[r2SCAN + spin-orbit coupling] Cd₂P₂Se₆ (No. 148): r2SCAN gap with the coupling = 1.66 eV [experiment: band gap = 2.28 eV (rhombohedral)]
[r2SCAN + spin-orbit coupling] GaCaLiP₂ (No. 12): r2SCAN gap with the coupling = 1.22 eV
[r2SCAN + spin-orbit coupling] HfAg₂Te₃ (No. 12): r2SCAN gap with the coupling = 0.61 eV
[r2SCAN + spin-orbit coupling] C18H10S2 (P21/c): r2SCAN gap with the coupling = 2.10 eV
[r2SCAN + spin-orbit coupling] Al₁₀MgO₁₆ (No. 160): r2SCAN gap with the coupling = 5.54 eV
[r2SCAN + spin-orbit coupling] K2NiF4-type CoLaSrO₄ (No. 107): r2SCAN gap with the coupling = 0.39 eV
[r2SCAN + spin-orbit coupling] schuetteite (Hg₃O₆S) (No. 152): r2SCAN gap with the coupling = 1.01 eV
[r2SCAN + spin-orbit coupling] SrCu2Te2 (P-3m1): r2SCAN gap with the coupling = 1.04 eV
[r2SCAN + spin-orbit coupling] MgCaSrAsP (No. 36): r2SCAN gap with the coupling = 1.45 eV
[r2SCAN + spin-orbit coupling] AuLaBaTeS₂ (No. 63): r2SCAN gap with the coupling = 1.31 eV
[r2SCAN + spin-orbit coupling] LaSF (P-6m2): r2SCAN gap with the coupling = 1.97 eV [experiment: LaSF (P4/nmm): optical gap = 2.8 eV (at an unstated temperature)]
[r2SCAN + spin-orbit coupling] CdZr4(PO4)6 (R-3): r2SCAN gap with the coupling = 4.65 eV